At the DFT (PBEsol) level, an Au(Pt) center in Ir3 Pt1 in Pmmn (25% Au) shows a lattice constant a of 2.738 Å, a lattice constant b of 3.848 Å, a lattice constant c of 10.95 Å, a mean distance from the doped site to its 12 nearest neighbours of 2.755 Å and a change in volume per atom of 0.746 %.
At the PBE+D3(BJ) level, P substituting for S in 1T-TaS2 in P-3m1 (1 in 18) shows a lattice constant a of 3.334 Å, a lattice constant c of 5.734 Å, a mean distance from the doped site to its 3 nearest neighbours of 2.469 Å and a change in volume per atom of -0.385 %.
According to DFT (PBE), Ti substituting for V in VMo3N4 in P-3m1 (1 in 4) has a lattice constant a of 2.848 Å, a lattice constant c of 11.21 Å, a mean distance from the doped site to its 6 nearest neighbours of 2.139 Å and a change in volume per atom of 0.568 %.
At the r2SCAN meta-GGA level, a B(C) center in C1 N1 V2 in P4/mmm (25% B) shows a lattice constant a of 2.922 Å, a lattice constant c of 4.154 Å, a mean distance from the doped site to its 6 nearest neighbours of 2.128 Å and a change in volume per atom of 1.025 %.
According to DFT (PBEsol), La1 Ni1 Si1 in I4₁md (under -1.5% of biaxial strain in the (001) plane (on the ordered crystal's own axes)) has a lattice constant a of 4.079 Å and a lattice constant c of 14.02 Å. Measurements on unstrained La1 Ni1 Si1 (I41md) find a = 4.178, c = 14.066 Å (powder XRD).
According to DFT (PBEsol), In1 N2 Sc1 in Cm has a lattice constant a of 12.41 Å, a lattice constant b of 3.543 Å, a lattice constant c of 6.107 Å, a density of 5.299 g/cm³, a mean distance to the nearest neighbour of 2.105 Å and a β of the conventional cell of 118.8 °.
According to DFT (PBEsol), Co1 Ge1 Pt1 Si1 in P4mm has a lattice constant a of 3.284 Å, a lattice constant c of 4.977 Å, a density of 10.97 g/cm³, a mean distance to the nearest neighbour of 2.365 Å and a mean distance from Co to its 6 nearest neighbours of 2.453 Å.
At the DFT (PBE) level, a Ge(P) center in hexagonal GaP (1 in 18) shows a lattice constant a of 3.891 Å, a lattice constant c of 6.412 Å, a mean distance from the doped site to its 4 nearest neighbours of 2.424 Å and a change in volume per atom of 0.773 %.
At the DFT (PBEsol) level, TiPtSi2 in Pmn21 shows a lattice constant a of 4.026 Å, a lattice constant b of 5.577 Å, a lattice constant c of 5.071 Å, a density of 8.726 g/cm³, a mean distance to the nearest neighbour of 2.544 Å and a shortest distance between two atoms of 2.523 Å.
According to r2SCAN meta-GGA, calcite-type SrCO₃ in R-3c has a lattice constant a of 5.221 Å and a lattice constant c of 18.39 Å.
At the DFT (PBEsol) level, As2 Fe1 Na2 Zn1 in P-4m2 (remark: not the ground state) shows a lattice constant a of 3.969 Å, a lattice constant c of 7.165 Å, a density of 4.665 g/cm³, a mean distance to the nearest neighbour of 2.660 Å and a mean distance from Zn to its 8 nearest neighbours of 2.652 Å.
At the DFT (PBEsol) level, O6 Pb2 Sn1 Ti1 in R3m shows a lattice constant a of 5.669 Å and a lattice constant c of 13.99 Å.